First-principles data

Au4HfSc (P4/mmm, #123)
functional: DFT-PBEsol
bulk modulus: 159 GPa

Nb2O5 (Pmmn)
functional: PET-MAD-S 1.6+D3(BJ) (machine-learned potential)
volume: 13.9 Å³ per atom
measured: Nb2O5 (C2/c): volume 11.91 Å³/atom (diffraction)